Computed values

| Crystal | Symmetry | Case | Method | Remark | me* [m_e] | expt. |
|---|---|---|---|---|---|---|
| spinel MgAl₂S₄ | - | - | GGA-PBE | - | 0.39 | - |
| antifluorite Li₂Te | - | uniaxial [111] strain of -1.2% | PBE+D3 | doubtful | 0.30 | - |
| Na₂BeO₂ | I4/mmm | - | GGA-PBEsol | - | 0.43 | - |
| BeZnS₂ | P3m1 | - | DFT-LDA | - | 0.44 | - |
| hexagonal ZnS | - | biaxially strained by -3% in the (0001) plane | GGA-PBE | - | 0.19 | unstrained ZnS (P63mc): electron mass 0.28 m_e (experimental value quoted from Madelung's 1992 compilation) |
| Ba₃Al₃SiGe₂H₃ | R3 | - | PBE+D3(BJ) | - | 0.24 | - |
| BeHgS2 | R3m | +2.4% uniaxial strain along [0001] | GGA-PBE | - | 0.14 | - |
| NaSbF₆ | Fm3̄m | uniaxial [111] strain of -1.5% | r²SCAN | - | 0.89 | - |
| half-Heusler TiNiSi | - | - | GGA-PBEsol | - | 0.85 | - |
| tetragonal PbTiO₃ | P4mm | biaxially strained by +2% in the (001) plane | GGA-PBE | doubtful | 0.80 | - |
| 2H-AgGaO₂ | - | - | WC | - | 0.31 | - |
| matlockite (PbFCl) | - | - | GLLB-SC | - | 0.49 | - |
| HfGeO₄ | Cmmm | - | MS2 | - | 0.33 | - |
| antifluorite Li₂Se | - | - | GLLB-SC | - | 0.39 | - |
| T2-MgAl2C2 | P-3m1 | - | r²SCAN | - | 0.36 | - |
| half-Heusler HfPtGe | - | uniaxial [001] strain of +1.6% | GGA-PBE | doubtful | 1.05 | - |
| LaYO₃ | P3m1 | - | WC | - | 0.98 | - |
| w-BN | - | +2.25% shear deformation between [112̄0] and [0001] | GGA-PBEsol | - | 0.41 | - |
| Li₄H₃Cl | Pm3̄m | - | GGA-PBE | - | 0.54 | - |
| YGaN₂ | P4̄m2 | biaxially strained by +1.5% in the (110) plane | LAK | - | 0.24 | - |
| Al₄P₃As | R3m | - | GGA-PBEsol | - | 0.32 | - |
| Cu2O | Pn-3m | - | GGA-PBEsol | - | 0.95 | electron mass 0.99 m_e (cuprite, polaron mass, before polaron correction) |
| InAlP₂ | P4̄m2 | biaxially strained by +1.6% in the (100) plane | GGA-PBEsol | doubtful | 0.32 | - |
| 3C-SiC | - | uniaxial [110] strain of +0.8% | WC | doubtful: differences from other cells or methods may come from unequal k-meshes, smearings or other settings | 0.30 | unstrained SiC (zincblende, F-43m): electron mass 0.31 m_e |
| CdTe | - | uniaxial [001] strain of +3% | GGA-PBEsol | - | 0.05 | unstrained CdTe (zincblende, F-43m): electron mass 0.1 m_e (300 K) |
| InP | - | 6 GPa | GGA-PBEsol | - | 0.07 | InP (F-43m) at ambient pressure: electron mass 0.077 m_e (conductivity) |
| antifluorite Rb₂S | - | biaxially strained by -0.8% in the (001) plane | MS2 | - | 0.37 | - |
| Pb₂CdTe₃ | P3̄m1 | - | r²SCAN | - | 0.18 | - |
| In2BP3 | I-4m2 | - | GGA-PBE | doubtful: the gap is so narrow that the bands may be inverted | 0.12 | - |
| In₂GaN₃ | Immm | - | GGA-PBEsol | - | 0.09 | - |
| B2PSb | P-4m2 | - | rSCAN | - | 0.31 | - |
| BaBe₂N₂ | I4/mcm | at the lattice parameters of SrBe₂N₂ | GGA-PBEsol | - | 0.40 | - |